First-principles data

CFe7InN (space group F-43m)
functional: DFT-r2SCAN
atomic volume: 11.6 A^3/atom

AlC2Nb2W (space group P3m1), neutral vacant W site (6-fold site), 48-atom simulation cell
functional: vdW-DF-C09
electronic DOS in a window of about ±0.4 eV centered on the Fermi energy: 0.348 states/eV per atom

Al4FeY (space group Pmma), Ti substituting for Y, sublattice concentration 1/4
functional: SevenNet-l3i5 (machine-learned potential)
substitutional energy: 1.19 eV

anti-K2NiF4-type Bi2Ca4O, Cl substituting for O, sublattice concentration 1/5
functional: DFT-HSE06
calculated largest gap near EF: 1.518 eV
calculated E_gap (HOMO-LUMO): 0.000 eV

Cu4O4Sc2SeTe3Y2 (space group I4mm)
functional: SevenNet-0 (machine-learned potential)
maximum zone-centre phonon frequency ω_max of the modelled cell: 530.2 cm-1

PtIn2 (space group Fm-3m), Cr substituting for Pt, 1 in 8
functional: DFT-PBEsol
substitutional energy: 3.04 eV

Mg3InO (space group Pm-3m)
functional: SevenNet-0 (machine-learned potential)
bulk elastic modulus: 48 GPa

β-Li3O4Ta, Co substituting for Li (site 3 of 3), sublattice concentration 1/12
functional: WC
remark: doubtful: it includes the strain energy of another functional's geometry
substitutional energy: 4.08 eV

Al4O7Sr (space group C2/c), Ca substituting for Sr, sublattice concentration 1/4
functional: r2SCAN+D3(BJ)
remark: doubtful: it includes the strain energy of another functional's geometry
substitutional energy: 0.17 eV

GeHfO8Sn2 (space group Cm), neutral vacant O site (site 6 of 8), 36 atoms per supercell, pure elements as reference
functional: MACE-MPA-0 (machine-learned potential)
defect formation energy: 3.96 eV

Se3Y4Zn (space group I4/mmm)
functional: DFT-PBEsol
electronic DOS in a window of about ±0.4 eV centered on the Fermi energy: 0.492 states/eV per atom

β-Lu2O7Si2, Au substituting for Si, sublattice concentration 1/6
functional: DFT-PBEsol
M_tot per cell: 1 Bohr magnetons
largest local magnetic moment (spin contribution): 0.388 Bohr magnetons

As5BGa2In2 (space group I-4m2), Te substituting for B, sublattice concentration 1/5
functional: DFT (LDA)
remark: doubtful: it includes the strain energy of another functional's geometry
substitutional energy: -1.76 eV

MoMn2Ga (space group P4/mmm), W substituting for Mo, 12.5% W
functional: BEEF-vdW
remark: doubtful
M_tot per cell: 5.374 Bohr magnetons

CuScSe2 (space group C2/m)
functional: PET-OMAD-S (machine-learned potential)
atomic volume: 20.0 A^3/atom

AsCaMg2P (space group P3m1)
functional: BEEF-vdW
calculated largest gap near EF: 1.493 eV
calculated E_gap (HOMO-LUMO): 1.493 eV

Mg2Pb5S4Se3 (space group Cm), P substituting for Se (site 2 of 3), 1 in 9
functional: DFT-HSE06
calculated largest gap near EF: 0.621 eV
calculated E_gap (HOMO-LUMO): 0.000 eV

Mg2La8Ag4ZnCu (space group P2/m)
functional: r2SCAN+D4
remark: doubtful: it includes the strain energy of another functional's geometry
alloy formation enthalpy from the R-3m parent compounds MgLa4Ag2Zn and MgLa4Ag2Cu: -2.121 meV per atom

alpha-O6SrTa2, Bi substituting for Sr, sublattice concentration 1/4
functional: DFT-r2SCAN
calculated largest gap near EF: 3.622 eV
calculated E_gap (HOMO-LUMO): 0.000 eV
measured: undoped O6SrTa2 (orthorhombic, Pnma): band gap 4.4 eV

Au4Nb (space group I4/m)
functional: DFT-PBEsol
bulk elastic modulus: 190 GPa

4H-Ag, substitutional Ga atom (site 2 of 2), 25% Ga-doped
functional: LAK
electronic DOS in a window of about ±0.4 eV centered on the Fermi energy: 0.268 states/eV per atom

BaMgO7Si2Sr (space group P21)
functional: rigid-ion Morse (force field)
atomic volume: 15.1 A^3/atom

Mg9SrY2 (space group R-3m), neutral vacant Y site, 48 atoms per supercell, pure elements as reference
functional: PET-OMAD-S (machine-learned potential)
defect formation energy: 1.75 eV

Ba5Co5O14 (space group P-3m1), S substituting for O (site 1 of 3), sublattice concentration 1/14
functional: r2SCAN+rVV10
M_tot per cell: 11 Bohr magnetons
largest local magnetic moment (spin contribution): 2.903 Bohr magnetons

CaRhSi (space group P4/nmm), As substituting for Si, sublattice concentration 1/8
functional: DFT-HSE06
electronic DOS in a window of about ±0.4 eV centered on the Fermi energy: 0.353 states/eV per atom

Mo2Nb (001) surface (space group I4/mmm), t_film = 19.1 Å
functional: r2SCAN+SOC
electron work function: 3.79 eV

Se5Te (space group C2), neutral vacant Se site (site 2 of 3), 36-atom simulation cell
functional: DFT-PBEsol
average nearest-neighbor outward relaxation at the defect site: -0.015 Å
maximum atomic displacement in the host lattice: 0.235 Å

sillimanite (Al2O5Si) (space group Pnma), Sn substituting for Si, sublattice concentration 1/4
functional: HSEsol
calculated largest gap near EF: 5.728 eV
calculated E_gap (HOMO-LUMO): 5.728 eV
measured: undoped Al2O5Si (Pnma): band gap 9.1 eV (single crystal, XPS valence edge plus core-level electron energy loss onset)

AlCoNiRu (100) surface (space group I-4m2), t_film = 7.2 Å
functional: DFT-HSE06
remark: doubtful: it includes the strain energy of another functional's geometry
surface energy: 2.11 J/m2

Cd7S6Se (space group P1), Zn substituting for Cd (site 4 of 7), sublattice concentration 1/14
functional: DFT-HSE06
remark: doubtful: it includes the strain energy of another functional's geometry
substitutional energy: -0.26 eV

Pt2NiCu5 (space group Pmmm)
functional: DFT-r2SCAN
electronic DOS in a window of about ±0.4 eV centered on the Fermi energy: 0.821 states/eV per atom

HgMgSe2 (space group P21/m), neutral Hg self-interstitial, 32-atom simulation cell
functional: evGW0@r2SCAN
calculated largest gap near EF: 0.902 eV
calculated E_gap (HOMO-LUMO): 0.902 eV